First-principles data

## CuGaTe2 in P3m1
PBEsol+D3(BJ) results
volume: 26.0 Å³ per atom

## Ga6PAs2Sb3 in Cm
MACE-MPA-0 (machine-learned potential) results
volume: 26.0 Å³ per atom

## MnNi2 intermetallic in I41/amd
r²SCAN results
volume: 11.5 Å³ per atom

## LiMgN (lithium magnesium nitride) in F-43m
r²SCAN results
volume: 10.2 Å³ per atom

## CaSnSe2 in P4/mmm
vdW-DF3-opt2 results
volume: 26.4 Å³ per atom

## TaTiCu3Ga in Amm2
r²SCAN results
volume: 14.1 Å³ per atom

## Sr2Zn2GeSn in P-6m2
r2SCAN+rVV10 results
volume: 26.0 Å³ per atom

## RbNpCuS3 (rubidium neptunium copper sulfide) in Cmcm
MACE-MPA-0 (machine-learned potential) results
volume: 25.6 Å³ per atom
experiment: volume 24.26 Å³/atom (100 K, diffraction)

## BeZnS2 (beryllium zinc sulfide) in Pmn21
PET-OMat-S (machine-learned potential) results
volume: 17.1 Å³ per atom

## Nb2TaAu2 in Fmmm
PBEsol results
volume: 17.3 Å³ per atom

## Y2Cr2C3 (yttrium chromium carbide) in C2/m
PBEsol results
volume: 13.1 Å³ per atom

## NbRh3 in Pm-3m
r²SCAN results
volume: 14.5 Å³ per atom
experiment: volume 14.34 Å³/atom (diffraction)

## Nb2NiSi2 (niobium nickel silicide) in C2/m
MACE-MPA-0 (machine-learned potential) results
volume: 14.2 Å³ per atom

## W4Mo4CoNi intermetallic in P1
EAM (force field) results
volume: 15.2 Å³ per atom

## RhCo2Al4 in R-3m
PET-OMat-S (machine-learned potential) results
volume: 13.6 Å³ per atom

## Zr4Zn2ON in Amm2
r²SCAN results
volume: 15.5 Å³ per atom

## Sr2ZnHg2Al intermetallic in P-6m2
r²SCAN results
volume: 27.3 Å³ per atom

## CoSn4 intermetallic in Ccce
r²SCAN results
volume: 22.6 Å³ per atom

## ZnGaNO in Pmc21
SevenNet-l3i5 (machine-learned potential) results
volume: 12.1 Å³ per atom

## InHf5N4 (indium hafnium nitride) in C2/m
PBEsol results
volume: 13.9 Å³ per atom

## Cr2Pt6B (chromium platinum boride) in Fm-3m
PBEsol results
volume: 14.2 Å³ per atom

## BaY2Ag3 intermetallic in P4/mmm
PET-OMat-S (machine-learned potential) results
volume: 27.2 Å³ per atom

## Hf2Zr2NbN5 (hafnium zirconium niobium nitride) in I4mm
PBEsol results
volume: 11.4 Å³ per atom

## CaPbS2 (calcium lead sulfide) in P4/mmm
HSE06 results
volume: 25.0 Å³ per atom

## Ti5Ru4Zn intermetallic in P4/mmm
PBEsol results
volume: 14.3 Å³ per atom

## ZnIn2Se2S2 in Cmm2
vdW-DF-C09 results
volume: 24.9 Å³ per atom

## Y3Te2S2 in C2/m
PBEsol results
volume: 26.7 Å³ per atom

## Sc3Au3ZnSn2 intermetallic in Amm2
PBEsol results
volume: 19.5 Å³ per atom

## Ta3NbW5 intermetallic in Imm2
r2SCAN+D3(BJ)-ATM results
volume: 16.6 Å³ per atom

## Ag2Ga2STe3 in C2
PET-OMAD-S (machine-learned potential) results
volume: 27.4 Å³ per atom

## Ag8Ge (silver germanide) in I4/mmm
PET-OMat-S (machine-learned potential) results
volume: 17.8 Å³ per atom

## InSb3S6 in Cmc21
rVV10 results
volume: 26.7 Å³ per atom